α-quartz SiO₂ (P3₂21, #154), (0001) plane strained biaxially by -1.2% / DFT-PBEsol (remark: without LO-TO splitting) / highest zone-center phonon frequency: 1137 cm⁻¹ [lab value: unstrained SiO2 (P3221): highest zone-centre phonon = 1157 cm⁻¹ (1.5 K, infrared reflectivity fit)]
ordered Ge₁.₅Sn₁.₅N₄ (Pm, #6), [001] axis strained uniaxially by +2% / DFT-PBE (remark: doubtful) / hole mass (harmonic mean over directions): 3.071 m_e
GeSe (Cmcm, #63) / rev-vdW-DF2 / formation energy: -0.22 eV per atom [lab value: GeSe (Pnma): formation enthalpy = -50.3 kJ/mol, or -0.261 eV/atom (298.15 K, fluorine combustion calorimetry)]
TiMoTe₄ (P6̄m2, #187), (0001) plane strained biaxially by +3% / rev-vdW-DF2 / density of states within about 0.2 eV of the Fermi level: 0.319 states/eV per atom / mean in-plane stress, positive in tension: 3.390 GPa
Zr₃CN₂ (C2/m, #12) / DFT (LDA) (remark: doubtful: it includes the strain energy of another functional's geometry) / energy relative to the C2/m order with 44% unlike pairs: 8.840 meV/atom
Ge4Si (Imma), -1.5% biaxial strain in the (010) plane / GFN1-xTB (tight binding) / energy relative to the unstrained cell: 4.558 meV/atom / mean in-plane stress, positive in tension: -2.003 GPa
TaW6 (I4/mmm) / PET-MAD-S 1.6 (machine-learned potential) / lowest optical phonon at the zone centre (negative if imaginary): 72.74 cm⁻¹
Cs₂LiCoF₆ (P3̄m1, #164) / PBE+U / lattice constant a: 6.371 Å / lattice constant c: 5.091 Å